First-principles data

- tetragonal AlAs₃Ga₂ in #119, +1% uniaxial strain along [110]: HSE06@PBE calculated smallest direct gap 1.261 eV
- Hf2Ti3VN6 in Cm, +0.5% uniaxial strain along [001]: r²SCAN calculated band gap 0.0 eV
- rutile SnO2 in P42/mnm, at 8 GPa: GGA-PBE (remark: without LO-TO splitting) highest zone-center phonon frequency 747 cm⁻¹ [experiment: SnO2 (rutile, P42/mnm) at ambient pressure: highest zone-centre phonon 782 cm⁻¹ (single crystal, B2g)]
- tetragonal Ba₂HfO₆Ta in #123, -1.2% uniaxial strain along [001]: r²SCAN (remark: doubtful: the k-mesh, or the interpolation on it, may be too coarse) density of states within about 0.2 eV of the Fermi level 0.201 states/eV per atom
- orthorhombic GeO₃Sn in #38: GW (G0W0@PBE) calculated smallest direct gap 3.342 eV
- In6TeSe2S3 in Cm: HSE06@PBE calculated smallest direct gap 0.990 eV
- monoclinic CN₂NbV₂ in #6: r²SCAN calculated band gap 0.0 eV
- SiGe in Cm, +3% biaxial strain in the (001) plane, other dimensions held: GFN1-xTB (tight binding) calculated band gap 0.3 eV [experiment: Si0.5Ge0.5 (alloy, amorphous): optical gap 1.45 eV (film, hydrogenated a-Si,Ge:H, about 50 at.% Ge, glow discharge, Tauc plot)]
- SrPbF4 in P4/nmm: PBE+D3(BJ) formation energy -3.1 eV per atom
- tetragonal O₆Pb₂SnZr in #99, -1.2% uniaxial strain along [001]: GGA-PBE hole mass (harmonic mean over directions) 0.684 m_e
- tetragonal CuO₂Zn in #129: MACE-MPA-0 (machine-learned potential) lowest optical phonon at the zone centre (negative if imaginary) -91.34 cm⁻¹
- BiIn2SbTe6, sheet, +2% uniaxial strain along a shortest lattice vector, other dimensions held: HSEsol (remark: doubtful: the step to a band edge, which was taken from another method's bands, may not hold here) electron affinity 5.3 eV
- rhombohedral LaNiO₃: MACE-MPA-0 (machine-learned potential) volume 12 Å³ per atom [experiment: volume 11.25 Å³/atom (diffraction)]
- monoclinic CoH₁₁NaZr₂ in #12: GGA-PBE mean distance from the H site to its first shell of neighbours 1.950 Å
- orthorhombic BC₂N in #25, +3% uniaxial strain along [010]: GGA-PBE lowest optical phonon at the zone centre (negative if imaginary) 580.9 cm⁻¹, mean electronic relative permittivity 5.979
- rhombohedral AlInO₆Sc₂ in #146, -1% biaxial strain in the (0001) plane: r²SCAN (remark: doubtful: two programs disagree under PBEsol) hole mass (harmonic mean over directions) 1.888 m_e
- hexagonal AsMn₂P₂ in #194, +0.75% biaxial strain in the (11-20) plane: rev-vdW-DF2 strain normal to the (11-20) plane -0.562 %
- tetragonal Ba₂ISb in #123, +2.4% biaxial strain in the (001) plane: revPBE+D3(BJ) volume 46 Å³ per atom
- tetragonal IPbScSe₂ in #119: r²SCAN formation energy -1.1 eV per atom
- monoclinic Te₄Ti₃ in #12, -0.5% biaxial strain in the (001) plane: GGA-PBE longest distance from Ti to its first shell of neighbours 3.425 Å, strain normal to the (001) plane 0.272 %
- chalcopyrite copper aluminum ditelluride: GGA-PBE volume 28 Å³ per atom
- trigonal C₆Si₅Sn in #156, +0.8% uniaxial strain along [0001]: GGA-PBE volume 11 Å³ per atom
- monoclinic C₃HfTi₂ in #12, -2% uniaxial strain along [100]: GGA-PBEsol calculated band gap 0.0 eV
- trigonal HfSnTe₄ in #164: PBE+D3(BJ) density 7.409 g/cm³, mean distance to the nearest neighbour 2.913 Å, lattice constant a 3.998 Å, lattice constant c 13.08 Å, mean distance from the Te site to its 3 nearest neighbours 2.913 Å